Computed values

Q: What does DFT-r2SCAN give for InPO₄ in #141?
A: The theoretical electronic band gap is 3.9 eV.
In the lab, InPO4 (orthorhombic, Cmcm) shows a band gap of 4.5 eV.

Q: What does DFT-PBE give for ordered Si₀.₅Ge₀.₅ in #166 (+1% uniaxial strain along [11-20])?
A: The average volume per atom is 22 A^3/atom.

Task: estimate the DFT-PBEsol result for GeFe₂O₄ in #227 (+1.5% biaxial strain in the (111) plane).
Answer: net spin moment 1.1 μB per atom

Q: What does DFT (LDA) give for Mn₂GaB₂ in #65 (remark: doubtful: it includes the strain energy of another functional's geometry)?
A: The formation energy is -0.4 eV atom⁻¹.

Task: estimate the DFT-PBEsol result for ordered Ge₀.₅Si₀.₅O₂ in #20.
Answer: unit-cell edge length a 7.075 angstrom, b 7.080 angstrom, c lattice constant 7.013 angstrom, crystal density 3.114 g/cc and nearest-neighbor distance averaged over all atoms 1.649 angstrom

Task: estimate the DFT-PBEsol result for ordered LaCl₁.₅Br₁.₅ in #174.
Answer: average volume per atom 28 A^3/atom

Task: estimate the DFT (LDA) result for ZnTe in #181.
Answer: theoretical electronic band gap 0.6 eV
When ZnTe (F-43m) is measured, the band gap is 2.26 eV.

Task: estimate the DFT-PBEsol result for Si₂GeN₄ in #11 (+1.2% biaxial strain in the (100) plane).
Answer: unit-cell edge length a 7.709 angstrom, b 3.000 angstrom, c lattice constant 7.866 angstrom, crystal density 3.902 g/cc, nearest-neighbor distance averaged over all atoms 1.756 angstrom and shortest Si–X distance (X in the first shell) 1.733 angstrom